Simulation summary

According to r2SCAN, CaNi<sub>2</sub>Al<sub>4</sub>Si<sub>3</sub> in P-3m1, trigonal has a cell volume per atom of 16.8 A^3/atom.

At the r2SCAN level, Zr<sub>3</sub>Mo<sub>2</sub>Ga<sub>4</sub> in P6<sub>3</sub>/mcm, hexagonal shows a cell volume per atom of 17.3 A^3/atom.

According to PBE, L12 TaCo<sub>3</sub> in Pm-3m, cubic has a cell volume per atom of 12.0 A^3/atom. As measured, it has a volume of 12.36 Å³/atom (diffraction).

At the r2SCAN level, B2 CoAl in Pm-3m shows a cell volume per atom of 11.4 A^3/atom.

At the r2SCAN level, YCoSn in Pnma, orthorhombic shows a cell volume per atom of 21.1 A^3/atom.

At the r2SCAN level, PtRhF<sub>5</sub> in C2/c, monoclinic shows a cell volume per atom of 13.5 A^3/atom.

At the r2SCAN level, K2GeTeO6 in R3 shows a cell volume per atom of 14.2 A^3/atom.

According to PBE, Zr<sub>2</sub>Ir in I4/mmm, tetragonal has a cell volume per atom of 19.4 A^3/atom.

According to r2SCAN+rVV10, PdSe in R-3m, rhombohedral has a cell volume per atom of 19.3 A^3/atom. In experiments on PdSe (P42/mbc), the volume is 19.50 Å³/atom (153 K, diffraction).

At the r2SCAN+rVV10 level, BaLa2O2F4 in I4/mmm shows a cell volume per atom of 17.0 A^3/atom.

At the r2SCAN level, RhAuZn<sub>2</sub> in I4/mmm, tetragonal shows a cell volume per atom of 14.3 A^3/atom.

At the r2SCAN+rVV10 level, LiTh<sub>2</sub>Te<sub>3</sub> in P-3m1, trigonal shows a cell volume per atom of 30.3 A^3/atom.

According to PBE, Pa<sub>3</sub>Ir in Pm-3m, cubic has a cell volume per atom of 22.6 A^3/atom.

According to r2SCAN, SrBeS2 in I-42d has a cell volume per atom of 20.2 A^3/atom.

At the r2SCAN+rVV10 level, CsAu3S2 in P-3m1 shows a cell volume per atom of 28.0 A^3/atom. Measurements on CsAu3S2 (P-3m1) find a volume of 28.11 Å³/atom (diffraction).

According to r2SCAN+rVV10, TaVO<sub>5</sub> in Pnma, orthorhombic has a cell volume per atom of 16.3 A^3/atom. In experiments on TaVO5 (Pnma), the volume is 16.19 Å³/atom (diffraction).

According to r2SCAN+rVV10, Cs<sub>2</sub>LiScI<sub>6</sub> in P-3m1, trigonal has a cell volume per atom of 39.7 A^3/atom.

At the r2SCAN level, Ra2FeNbO6 in R-3m shows a cell volume per atom of 14.1 A^3/atom.

At the r2SCAN+rVV10 level, SrAgBi in P6<sub>3</sub>/mmc, hexagonal shows a cell volume per atom of 29.5 A^3/atom. In experiments on SrAgBi (P63/mmc), the volume is 29.10 Å³/atom (diffraction).

According to r2SCAN, HfZr<sub>2</sub> in P-6m2, hexagonal (spin-unpolarized) has a cell volume per atom of 22.9 A^3/atom.

According to PBE, Y5Si3 in P63/mcm has a cell volume per atom of 24.7 A^3/atom.

According to r2SCAN+rVV10, perovskite KMgF<sub>3</sub> in Pm-3m, cubic has a cell volume per atom of 12.4 A^3/atom. In the lab, it shows a volume of 12.67 Å³/atom (diffraction).

According to PBEsol, NdThP<sub>3</sub>Se in P2<sub>1</sub>/m, monoclinic has a cell volume per atom of 22.2 A^3/atom.

At the r2SCAN level, Ni<sub>7</sub>Cd<sub>2</sub>B<sub>7</sub> in Imma, orthorhombic shows a cell volume per atom of 9.6 A^3/atom.

At the r2SCAN+rVV10 level, BaCu<sub>2</sub>O<sub>2</sub> in I4<sub>1</sub>/amd, tetragonal shows a cell volume per atom of 16.2 A^3/atom. In experiments on BaCu2O2 (I41/amd), the volume is 16.48 Å³/atom (diffraction).

According to PBE, KCoS<sub>2</sub> in P4/nmm, tetragonal has a cell volume per atom of 22.5 A^3/atom.

At the r2SCAN level, KSrVO4 in Pnma shows a cell volume per atom of 15.4 A^3/atom. Measurements on it find a volume of 15.30 Å³/atom (diffraction).

According to r2SCAN+rVV10, chalcopyrite CuGaTe<sub>2</sub> has a cell volume per atom of 26.9 A^3/atom.

At the rev-vdW-DF2 level, Nb<sub>2</sub>CCl<sub>2</sub> in R-3m, rhombohedral shows a cell volume per atom of 16.7 A^3/atom.

According to r2SCAN, Ti<sub>2</sub>NbMo<sub>2</sub>Cu<sub>3</sub> in P4/mmm, tetragonal has a cell volume per atom of 14.6 A^3/atom.

At the r2SCAN level, Be<sub>3</sub>ZrTe<sub>5</sub> in P3m1, trigonal shows a cell volume per atom of 25.3 A^3/atom.

At the HSE06 level, ZnGaON in P3m1 shows a cell volume per atom of 11.6 A^3/atom.